Calculations on AlBN2 [Pmc21] (-0.5% biaxial strain in the (001) plane) with DFT-PBEsol yield a V/N of 8.0 Å^3/atom. With DFT-PBEsol, we obtain for YPtAs [P-6m2] a V/N of 19.7 Å^3/atom. Calculations on Fe5Ni [P4/mmm] with PET-OMat-S (machine-learned potential) (remark: not the ground state) yield a V/N of 11.6 Å^3/atom. Calculations on Ga3AlBAs5 [Imm2] with PET-MAD-S 1.6 (machine-learned potential) yield a V/N of 20.8 Å^3/atom. Calculations on SrCaCdAsP [Cmc21] with DFT-r2SCAN yield a V/N of 25.8 Å^3/atom. With DFT-HSE06, we obtain for ScInAlN3 [P3m1] (+2% biaxial strain in the (0001) plane) a V/N of 11.0 Å^3/atom. With r²SCAN+rVV10, we obtain for Hf3S3Se2Te [P3m1] a V/N of 24.6 Å^3/atom. With DFT-HSE06, we obtain for La2PtCu [Amm2] (-1.2% biaxial strain in the (100) plane) a V/N of 25.4 Å^3/atom. In the lab, unstrained Sc2Si2O7 (C2/m) shows a volume of 11.47 Å³/atom (diffraction). Calculations on thortveitite (Sc2Si2O7) [C2/m] (+1.2% biaxial strain in the (001) plane) with MS1 yield a V/N of 11.9 Å^3/atom. Calculations on AgCu2SbTe4 [I-42m] (-0.75% biaxial strain in the (110) plane) with MACE-MPA-0 (machine-learned potential) yield a V/N of 30.2 Å^3/atom. With SOGGA, we obtain for Ti4Mo [C2/m] a V/N of 16.0 Å^3/atom. Calculations on Cd2AsCl [I-42d] with DFT-PBEsol yield a V/N of 28.7 Å^3/atom. Calculations on NaAg2Cl3 [I4/mmm] with MS0 yield a V/N of 21.8 Å^3/atom. Measurements on CdO (Fm-3m) find a volume of 12.94 Å³/atom (diffraction). Calculations on CdO [P63/mmc] with PET-OMat-S (machine-learned potential) yield a V/N of 16.1 Å^3/atom. Calculations on AgCl3 [R-3m] with DFT-HSE06 yield a V/N of 27.9 Å^3/atom. With HISS, we obtain for SrRuGa [P4/nmm] a V/N of 24.1 Å^3/atom. In the lab, unstrained CaMoO4 (I41/a) shows a volume of 12.99 Å³/atom (298 K, diffraction). With optB86b-vdW+U, we obtain for powellite (calcium molybdate) (-2% biaxial strain in the (001) plane) a V/N of 12.7 Å^3/atom. In experiments on NiSn (P63/mmc), the volume is 18.18 Å³/atom (diffraction). Calculations on NiSn [Pmmn] with DFT (LDA) yield a V/N of 15.7 Å^3/atom. Calculations on Mg2La2Ag3AuIn2 [C2] with DFT-HSE06 yield a V/N of 24.1 Å^3/atom. With DFT-r2SCAN, we obtain for Sr2PbSnO [P4/mmm] a V/N of 26.4 Å^3/atom. In experiments on Ga2O3 (C2/m), the volume is 10.44 Å³/atom (273 K, diffraction). Calculations on beta-Ga2O3 [C2/m] with DFT-r2SCAN yield a V/N of 10.6 Å^3/atom. With DFT-HSE06, we obtain for AgGa3As2Te2 [P-4m2] a V/N of 26.7 Å^3/atom. With bond-order (force field), we obtain for ordered CdSe0.6Te0.4 [R3m] (-1.5% uniaxial strain along [0001]) a V/N of 29.8 Å^3/atom. Experimentally, unstrained Ag (Fm-3m) has a volume of 17.05 Å³/atom (293 K, diffraction). With optB86b-vdW, we obtain for Ag (elemental silver) (+1.5% biaxial strain in the (111) plane) a V/N of 17.4 Å^3/atom. Calculations on Ge2Si [Fm-3m] with DFT-PBEsol yield a V/N of 19.1 Å^3/atom. Experimentally, PdCu3 (P4/mmm) has a volume of 12.50 Å³/atom (diffraction). Calculations on PdCu3 [P63/mmc] with mBEEF yield a V/N of 12.3 Å^3/atom. Calculations on Cu2CdGeSeTe3 [Cm] with MACE-MPA-0 (machine-learned potential) yield a V/N of 28.3 Å^3/atom. With DFT (LDA), we obtain for In2CO [R-3m] a V/N of 14.4 Å^3/atom. Calculations on In2PdNi [P4/mmm] with DFT-r2SCAN yield a V/N of 16.4 Å^3/atom. Calculations on TaNbGe [Fmmm] with DFT-r2SCAN yield a V/N of 16.9 Å^3/atom. Measurements on unstrained CoB (Pnma) find a volume of 7.86 Å³/atom (diffraction). With MACE-MPA-0 (machine-learned potential), we obtain for CoB (cobalt monoboride) [Pnma] (-1.5% biaxial strain in the (010) plane) a V/N of 7.7 Å^3/atom. With DFT-HSE06, we obtain for La3AuS6 [P-1] (-1.2% biaxial strain in the (001) plane) a V/N of 25.7 Å^3/atom.